DFT results

With PBEsol, we obtain for BaBiO2I (space group I4mm) (+6.75% shear strain between [100] and [001]) a static dielectric constant ε0 of 22.2. Calculations on PBiO5 (space group C2/c, #15) with r2SCAN yield a static dielectric constant ε0 of 10.0. With PBEsol, we obtain for Ca4Si2Se7S (space group Pm, #6) (-0.8% isotropic strain within the (100) plane) a static dielectric constant ε0 of 13.2. With r2SCAN, we obtain for LiCaCoH6 (space group F-43m, #216) ((110) in-plane biaxial strain of +2%, no out-of-plane cell relaxation) a static dielectric constant ε0 of 13.7. With r2SCAN, we obtain for orthorhombic LaGaO3 (space group Pnma) (+0.75% biaxial strain in the (001) plane) a static dielectric constant ε0 of 27.7. In the lab, unstrained LaGaO3 (Pnma) shows a static permittivity of 26 (low-frequency dielectric measurement). Calculations on CaSr4Se3S2 (space group Cm, #8) with PBEsol yield a static dielectric constant ε0 of 12.8. With PBEsol, we obtain for BaSrMgP2 (space group Cmc2_1, #36) (remark: doubtful) a static dielectric constant ε0 of 16.5. Calculations on CaBiAsO6 (space group P312, #149) with r2SCAN yield a static dielectric constant ε0 of 11.3. With r2SCAN, we obtain for InGaAlBAs4 (space group I-4, #82) (with the lattice vectors of InGaAlBP4) (remark: doubtful) a static dielectric constant ε0 of 11.7. With PBEsol, we obtain for Ca2H2O2ClBr (space group P3m1, #156) a static dielectric constant ε0 of 7.5. Calculations on Na4Zr2Se3S3 (space group Cm, #8) with PBEsol (remark: doubtful) yield a static dielectric constant ε0 of 22.9. Calculations on LuSbO4 (space group I4_1/a, #88) with r2SCAN yield a static dielectric constant ε0 of 30.6. With r2SCAN+D4, we obtain for Li6PO5I (space group F-43m) a static dielectric constant ε0 of 7.5. With r2SCAN, we obtain for Cd2SiTe4 (space group I-42m, #121) a static dielectric constant ε0 of 10.4. Calculations on BaMgCO3F2 (space group P63/m) with r2SCAN yield a static dielectric constant ε0 of 9.8. Calculations on Ga3AlPAs3 (space group Pmm2, #25) (+1% isotropic strain within the (001) plane) with r2SCAN yield a static dielectric constant ε0 of 12.3. With PBEsol, we obtain for CsRbCa2AsSb (space group P4mm) a static dielectric constant ε0 of 12.2. Calculations on CaLaPTe (space group R3m, #160) (with the lattice vectors of CaLaAsTe) with PBEsol yield a static dielectric constant ε0 of 20.0. Calculations on BaO (space group P63/mmc) with PBEsol yield a static dielectric constant ε0 of 27.4. Experimentally, BaO (Fm-3m) has a static permittivity of 31.1 (two-terminal capacitance at 1 MHz). With PBEsol, we obtain for Zn2AlIn3O8 (space group R-3m) a static dielectric constant ε0 of 11.7. With r2SCAN, we obtain for Cs2AuH5 (space group I4mm) a static dielectric constant ε0 of 5.9. Calculations on Al4PAs3 (space group Amm2) with PBEsol (remark: doubtful) yield a static dielectric constant ε0 of 11.3. Calculations on orthorhombic zirconium molybdate (+0.8% isotropic strain within the (001) plane) with PBEsol yield a static dielectric constant ε0 of 12.5. Calculations on CsScS2O8 (space group P-3m1) with r2SCAN+D3(BJ)-ATM yield a static dielectric constant ε0 of 6.7.